DFT results

crystal	space group	system	measured	method	remark	result
Hg2InVAs4	I-4	-	-	DFT (PBE)	-	density 6.564 g/cm³; mean distance to the nearest neighbour 2.495 Å; lattice constant a 6.087 Å; lattice constant c 11.83 Å; mean distance from the Hg site to its 4 nearest neighbours 2.709 Å
As4N3F3	C2/m, #12	-	-	DFT (PBEsol)	-	density 5.146 g/cm³; mean distance to the nearest neighbour 2.035 Å; lattice constant b 3.174 Å; lattice constant c 8.557 Å; β of the conventional cell 130.4 °; mean distance from the As site to its first shell of neighbours 2.091 Å
CuAl4	Ccce	-	-	DFT (PBEsol)	-	density 3.441 g/cm³; mean distance to the nearest neighbour 2.446 Å; lattice constant a 5.506 Å; lattice constant b 10.86 Å; lattice constant c 5.536 Å; mean distance from the Al site to its 9 nearest neighbours 2.772 Å
ZnZr2	I4/mmm, #139	-	a = 3.3, c = 11.26 Å (MoSi2 type)	DFT (PBE)	-	density 6.716 g/cm³; mean distance to the nearest neighbour 2.925 Å; lattice constant a 3.293 Å; lattice constant c 11.30 Å; mean distance from the Zn site to its 12 nearest neighbours 3.048 Å
CrMn3Zn4	P4/mmm, #123	-	-	DFT (PBEsol)	not the ground state	density 7.668 g/cm³; mean distance to the nearest neighbour 2.560 Å; lattice constant a 5.916 Å; lattice constant c 2.960 Å; mean distance from the Cr site to its 14 nearest neighbours 2.735 Å
Ba	Im-3m	-	density 3.62 g/cm³ (bcc, 293 K)	DFT (PBE)	-	density 3.594 g/cm³
cubic MgPb2TeO6	-	biaxially strained by -0.75% in the (001) plane	-	DFT (r2SCAN)	-	density 8.714 g/cm³; mean distance to the nearest neighbour 2.108 Å; shortest distance from Te to its first shell of neighbours 1.914 Å; longest distance from Te to its first shell of neighbours 1.925 Å; strain normal to the (001) plane 0.655 %
Al3Fe	Pm-3m, #221	biaxially strained by -1.2% in the (110) plane	unstrained Al3Fe (C2/m): density 3.896 g/cm³	DFT (PBE)	doubtful	density 4.219 g/cm³; mean distance to the nearest neighbour 2.652 Å; shortest distance from Fe to its first shell of neighbours 2.652 Å; longest distance from Fe to its first shell of neighbours 2.708 Å; strain normal to the (110) plane 0.886 %
Co6Ge2Si	P-6, #174	-	-	DFT (PBEsol)	-	density 8.784 g/cm³; mean distance to the nearest neighbour 2.351 Å; lattice constant a 6.591 Å; lattice constant c 2.647 Å; mean distance from the Co site to its first shell of neighbours 2.508 Å
HfSi5C5Sn	P3m1, #156	-	-	rev-vdW-DF2	-	density 5.429 g/cm³; mean distance to the nearest neighbour 1.996 Å; lattice constant a 3.109 Å; lattice constant c 18.19 Å; mean distance from the Hf site to its first shell of neighbours 2.811 Å
marcasite-type RuP2	-	-	density 6.261 g/cm³ (x-ray), a = 5.117, b = 5.891, c = 2.871 Å (diffraction, on the paper's own axes)	DFT (PBEsol)	-	density 6.317 g/cm³; mean distance to the nearest neighbour 2.271 Å; lattice constant a 5.103 Å; lattice constant b 5.869 Å; lattice constant c 2.862 Å; mean distance from the Ru site to its 6 nearest neighbours 2.353 Å
InGaAs2	P3m1, #156	-	-	DFT (PBEsol)	-	density 5.452 g/cm³; mean distance to the nearest neighbour 2.517 Å; lattice constant a 4.143 Å; lattice constant c 13.70 Å; mean distance from the As site to its 4 nearest neighbours 2.549 Å
HfF2Cl2	Cmmm	-	-	PBE+D3(BJ)	-	density 3.623 g/cm³; mean distance to the nearest neighbour 2.178 Å; lattice constant a 4.132 Å; lattice constant b 15.44 Å; lattice constant c 4.128 Å; mean distance from the Cl site to its first shell of neighbours 2.349 Å
TiWRu2	P4/mmm, #123	-	-	DFT (PBEsol)	-	density 12.57 g/cm³; mean distance to the nearest neighbour 2.625 Å; lattice constant a 2.949 Å; lattice constant c 6.590 Å; mean distance from the W site to its 14 nearest neighbours 2.871 Å
Ta4ZrN5	P-6m2, #187	-	-	DFT (r2SCAN)	-	density 13.27 g/cm³; mean distance to the nearest neighbour 2.226 Å; lattice constant a 2.970 Å; lattice constant c 14.50 Å; mean distance from the Zr site to its 6 nearest neighbours 2.316 Å
SnZr3O8	Amm2	-	-	DFT (PBEsol)	-	density 6.407 g/cm³; mean distance to the nearest neighbour 2.053 Å; lattice constant a 3.568 Å; lattice constant b 7.206 Å; lattice constant c 10.49 Å; mean distance from the Sn site to its 8 nearest neighbours 2.237 Å
PdIn	Pm-3m, #221	-	a = 3.249 Å (B2)	DFT (PBE)	-	density 10.16 g/cm³; mean distance to the nearest neighbour 2.864 Å; lattice constant a 3.306 Å; mean distance from the Pd site to its 8 nearest neighbours 2.864 Å
PbZnTe2	P3m1, #156	-	-	DFT (PBE)	-	density 5.832 g/cm³; mean distance to the nearest neighbour 2.827 Å; lattice constant a 4.450 Å; lattice constant c 26.29 Å; mean distance from the Pb site to its 4 nearest neighbours 3.181 Å
Ga2GeSiO7	Cm, #8	-	-	DFT (r2SCAN)	-	density 4.830 g/cm³; mean distance to the nearest neighbour 1.710 Å; lattice constant a 6.460 Å; lattice constant b 8.027 Å; lattice constant c 4.930 Å; β of the conventional cell 108.7 °
SnS2	Fd-3m, #227	biaxially strained by +1% in the (001) plane	unstrained SnS2 (berndtite, P-3m1): density 4.5 g/cm³ (synthetic)	DFT (PBE)	-	density 4.091 g/cm³; mean distance to the nearest neighbour 2.595 Å; shortest distance from S to its first shell of neighbours 2.595 Å; longest distance from S to its first shell of neighbours 2.614 Å; strain normal to the (001) plane -0.898 %
Ge-III	-	-	density 5880 kg/m³ (γ, tP12, metastable, decompressed from high pressure), a = 5.93, c = 6.98 Å (γ-Ge, tetragonal, decompressed from β-Ge)	DFT (PBE)	-	density 5.578 g/cm³; mean distance to the nearest neighbour 2.521 Å; lattice constant a 6.017 Å; lattice constant c 7.165 Å; shortest distance from Ge to another atom 2.521 Å
SiSn	Cm, #8	-	-	DFT (PBEsol)	-	density 4.564 g/cm³; mean distance to the nearest neighbour 2.513 Å; lattice constant a 13.98 Å; lattice constant b 4.216 Å; lattice constant c 7.354 Å; β of the conventional cell 99.75 °
PbSnAs2	P-6m2, #187	-	-	DFT (LDA)	-	density 6.835 g/cm³; mean distance to the nearest neighbour 2.790 Å; lattice constant a 4.832 Å; lattice constant c 5.717 Å; mean distance from the As site to its 5 nearest neighbours 2.817 Å
Y2Al2BN5	R3m, #160	-	-	DFT (PBE)	-	density 4.096 g/cm³; mean distance to the nearest neighbour 1.876 Å; lattice constant a 3.273 Å; lattice constant c 40.99 Å; mean distance from the Y site to its 4 nearest neighbours 2.184 Å